Computed values

We ran M11 on cubic magnesium peroxide (-1% biaxial strain in the (001) plane) and found that its computed band gap is 12.24 eV. In the lab, MgO2 (Pa-3) shows an optical gap of 4.41 eV (nanostructure, UV-Vis absorption).
We ran DFT (PBEsol) on Mg3CdO4 (C2/m) and found that its electron effective mass is 0.28 m_e.
We ran HSE06 hybrid DFT on monoclinic Cd3HgZnSTe4 (Cm, No. 8) and found that its computed band gap is 1.10 eV.
We ran DFT-LDA on tetragonal BeHgS2 (P-4m2, No. 115) (-2.25% uniaxial strain along [001]) and found that its volume is 18.6 Å³/atom.
We ran r²SCAN+D3(BJ)-ATM on triclinic Ga2Si2S3O3 (P1, No. 1) and found that its mean electronic relative permittivity is 5.154 and its long-wavelength refractive index (mean over directions) is 2.270.
We ran DFT (PBEsol) on orthorhombic Rh2GeSb (Pmc21, No. 26) and found that its computed band gap is 0.00 eV.
When tetragonal Ca8SnGeP2 (I4/mmm, No. 139) is calculated with DFT-LDA, the longitudinal speed of sound in a polycrystal is 5.218 km/s, the transverse speed of sound in a polycrystal is 2.966 km/s and the elastic Debye temperature is 322.0 K.
We ran DFT (PBEsol) on tetragonal Zr5Zn (P4/mmm, No. 123) and found that its computed band gap is 0.00 eV.
When Mo3Al (Immm) is calculated with r2SCAN meta-GGA, the resistivity at 300 K is 30.2 μΩ cm. Experiment gives Mo3Al (Pm-3n) a resistivity of 45.9 μΩ cm (293 K).
We ran r2SCAN meta-GGA on rhombohedral Zr3Mo2 (R-3m, No. 166) (on the lattice of Ti3Mo2) and found that its mean distance to the nearest neighbour is 2.660 Å and its mean distance from the Zr site to its 14 nearest neighbours is 2.945 Å.
We ran HSE06 hybrid DFT on orthorhombic Ga2GeO5 (Cmcm, No. 63) and found that its lattice constant a is 3.640 Å, its lattice constant b is 9.773 Å, its lattice constant c is 9.600 Å, its density is 5.681 g/cm³ and its mean distance to the nearest neighbour is 1.869 Å. In the lab, Ga2GeO5 (Pnnm) shows a density of 4.98 g/cm³.
We ran MS-B86bl on GdIr2Ga2 (I4/mmm) and found that its density of states within about 0.2 eV of the Fermi level is 0.466 states/eV per atom, its spin polarisation near the Fermi level is -10.84 % and its largest spin moment on one atom is 6.890 μB.
When Ge2In2STe4 (P-3m1) is calculated with rVV10 (remark: without LO-TO splitting), the highest zone-center phonon is 178 cm-1.
We ran r²SCAN+D3(BJ)-ATM on monoclinic RbAuTeSe2 (C2/c, No. 15) and found that its electron effective mass is 0.40 m_e.
We ran HSE06 hybrid DFT on CaYB4 (P6/mmm) (on the lattice of CaScB4) and found that its density of states within about 0.2 eV of the Fermi level is 0.174 states/eV per atom.
We ran PET-OMat-S (machine-learned potential) on trigonal Sn5PbTe6 (P-31m, No. 162) and found that its transverse speed of sound in a polycrystal is 1.656 km/s and its elastic Debye temperature is 169.8 K.
We ran HSE06 hybrid DFT on hexagonal BaTiAs2 (P63/mmc, No. 194) (on the lattice of BaHfAs2) (remark: without LO-TO splitting) and found that its highest zone-center phonon is 246 cm-1.
When trigonal AuAlS2 (P3m1, No. 156) is calculated with r2SCAN meta-GGA, the volume is 18.2 Å³/atom.
When tetragonal MgY2ScN (P4/mmm, No. 123) is calculated with HISS, the elastic constant C33 is 162.8 GPa, the elastic constant C44 is 82.75 GPa, the Poisson's ratio (Hill average) is 0.203, the longitudinal speed of sound in a polycrystal is 6.459 km/s, the transverse speed of sound in a polycrystal is 3.942 km/s and the elastic Debye temperature is 465.8 K.
We ran HISS on orthorhombic Ca2RhCuGa (Imm2, No. 44) (at 1.5 GPa) and found that its computed band gap is 0.00 eV.
When tetragonal BaCu3In (I4mm, No. 107) is calculated with r2SCAN meta-GGA, the volume is 21.4 Å³/atom.
We ran r2SCAN meta-GGA on tetragonal HfTa2NbC4 (P4/mmm, No. 123) and found that its density is 12.35 g/cm³, its mean distance to the nearest neighbour is 2.230 Å, its lattice constant a is 3.190 Å, its lattice constant c is 9.002 Å and its mean distance from the Hf site to its 6 nearest neighbours is 2.259 Å.
When orthorhombic Mg2Zn2S3Te (Amm2, No. 38) is calculated with DFT (PBEsol) (remark: doubtful), the static dielectric constant is 8.8.
When orthorhombic AgCuAu2 (Pmm2, No. 25) is calculated with PET-OMAD-S (machine-learned potential), the bulk modulus is 146 GPa.
When ZrPt2SSe5 (P3m1) is calculated with r²SCAN+rVV10, the formation energy is -0.82 eV/atom.
When orthorhombic CoAl3 (Cmcm, No. 63) (on the lattice of AgAl3) is calculated with DFT (PBEsol), the density of states within about 0.2 eV of the Fermi level is 0.562 states/eV per atom.
When cubic TiRuCoGa (F-43m, No. 216) (at 2 GPa) is calculated with DFT-LDA, the volume is 12.4 Å³/atom.
When titanite-type CaGe2O5 (C2/c) is calculated with rigid-ion Morse (force field), the volume is 11.8 Å³/atom. Experiment gives CaGe2O5 (P1) a volume of 11.28 Å³/atom (diffraction).
When monoclinic BaAgBiTe3 (P21/m, No. 11) is calculated with DFT (PBEsol), the lowest optical phonon at the zone centre (negative if imaginary) is 23.84 cm⁻¹.
When B2 PdIn is calculated with HSE06 hybrid DFT, the density of states within about 0.4 eV of the Fermi level is 0.314 states/eV per atom.
We ran DFT-LDA on TiMn2Ga (Fm-3m) and found that its density of states within about 0.2 eV of the Fermi level is 0.633 states/eV per atom, its mean Fermi velocity is 1.984 10⁵ m/s, its spin polarisation near the Fermi level is -79.58 % and its largest spin moment on one atom is 1.580 μB.
When tetragonal Sr2CrO2Cl2 (I4/mmm, No. 139) (on the lattice of Sr2CoO2Cl2) is calculated with r2SCAN meta-GGA (remark: without LO-TO splitting), the highest zone-center phonon is 542 cm-1.